First-principles data

## half-Heusler HfPdSn (F$\bar{4}$3m)
optB88-vdW results
Hill-averaged shear modulus G$_{H}$: 54.70 GPa
Young's modulus (Voigt–Reuss–Hill average): 142.5 GPa
C$_{11}$: 178.5 GPa
C$_{12}$: 90.86 GPa
C$_{44}$: 63.45 GPa

## monoclinic CoPd$_{2}$Pt (Cm)
MACE-MPA-0 (machine-learned potential) results
Hill-averaged shear modulus G$_{H}$: 72.65 GPa
Young's modulus (Voigt–Reuss–Hill average): 193.3 GPa
Poisson's ratio (Hill): 0.330
longitudinal sound velocity v$_{l}$ (polycrystalline): 4.641 km/s
polycrystalline shear wave velocity: 2.337 km/s
θ$_{D}$ from elastic constants: 319.4 K

## diamond-cubic Ge (Fd-3m)
DFT-LDA results
Hill-averaged shear modulus G$_{H}$: 49.76 GPa
Young's modulus (Voigt–Reuss–Hill average): 121.6 GPa
C$_{11}$: 121.9 GPa
C$_{12}$: 48.26 GPa
C$_{44}$: 60.86 GPa
Poisson's ratio (Hill): 0.222
experiment: shear modulus 52 GPa (diamond cubic, 300 K, square root of c44(c11-c12)/2 from single-crystal constants), Young's modulus 131.1 GPa (298 K), C11 129 GPa (cubic, single crystal, 298 K), C12 48.3 GPa (single crystal, 300 K), C44 66.8 GPa (single crystal, 293 K, high purity), Poisson's ratio 0.278 (cubic)

## MgCdSn2O6 (R3)
SevenNet-l3i5+D3(BJ) (machine-learned potential) results
Hill-averaged shear modulus G$_{H}$: 58.21 GPa
Young's modulus (Voigt–Reuss–Hill average): 153.3 GPa
C$_{11}$: 262.1 GPa
C$_{12}$: 128.9 GPa
C$_{13}$: 82.23 GPa
C$_{33}$: 181.5 GPa

## wurtzite ZnS
DFT-LDA results
Hill-averaged shear modulus G$_{H}$: 36.66 GPa
Young's modulus (Voigt–Reuss–Hill average): 96.36 GPa
C$_{11}$: 137.8 GPa
C$_{12}$: 65.82 GPa
C$_{13}$: 51.84 GPa
experiment: shear modulus 33.3 GPa (single crystal), Young's modulus 87.3 GPa (single crystal), C11 131.2 GPa, C12 60 GPa (single crystal, ultrasonic), C13 50.9 GPa

## rhombohedral CoNiSi$_{2}$Sb$_{2}$ (R3m)
MACE-MPA-0 (machine-learned potential) results
Hill-averaged shear modulus G$_{H}$: 25.42 GPa
Young's modulus (Voigt–Reuss–Hill average): 71.16 GPa
C$_{11}$: 151.0 GPa
C$_{12}$: 97.03 GPa
C$_{13}$: 107.5 GPa
C$_{33}$: 137.6 GPa

## BaPI (Cc)
PW91 results
Hill-averaged shear modulus G$_{H}$: 8.99 GPa
Young's modulus (Voigt–Reuss–Hill average): 24.32 GPa

## monoclinic ScLuTa$_{2}$O$_{8}$ (P2)
MACE-MPA-0 (machine-learned potential) results
Hill-averaged shear modulus G$_{H}$: 64.02 GPa
Young's modulus (Voigt–Reuss–Hill average): 169.3 GPa
Poisson's ratio (Hill): 0.322
longitudinal sound velocity v$_{l}$ (polycrystalline): 5.534 km/s
polycrystalline shear wave velocity: 2.835 km/s
θ$_{D}$ from elastic constants: 409.2 K

## rhombohedral Ga$_{2}$TeSe (R3m)
DFT-LDA results
Hill-averaged shear modulus G$_{H}$: 20.08 GPa
Young's modulus (Voigt–Reuss–Hill average): 50.01 GPa
C$_{11}$: 87.51 GPa
C$_{12}$: 23.35 GPa
C$_{13}$: 15.80 GPa

## trigonal BaCd$_{2}$CTe (P3m1)
vdW-DF-C09 results
Hill-averaged shear modulus G$_{H}$: 25.31 GPa
Young's modulus (Voigt–Reuss–Hill average): 65.76 GPa
C$_{11}$: 80.53 GPa
C$_{12}$: 39.45 GPa
C$_{13}$: 38.32 GPa
C$_{33}$: 98.99 GPa

## monoclinic Se$_{3}$Cl$_{2}$ (P2$_{1}$/c)
SevenNet-l3i5+D3(BJ) (machine-learned potential) results
Hill-averaged shear modulus G$_{H}$: 6.28 GPa
Young's modulus (Voigt–Reuss–Hill average): 16.42 GPa
Poisson's ratio (Hill): 0.308

## orthorhombic Hg$_{5}$SSe$_{3}$Te (Imm2)
Stillinger-Weber (force field) results
Hill-averaged shear modulus G$_{H}$: 17.76 GPa
Young's modulus (Voigt–Reuss–Hill average): 47.76 GPa
Poisson's ratio (Hill): 0.345
longitudinal sound velocity v$_{l}$ (polycrystalline): 3.034 km/s
polycrystalline shear wave velocity: 1.476 km/s
θ$_{D}$ from elastic constants: 161.6 K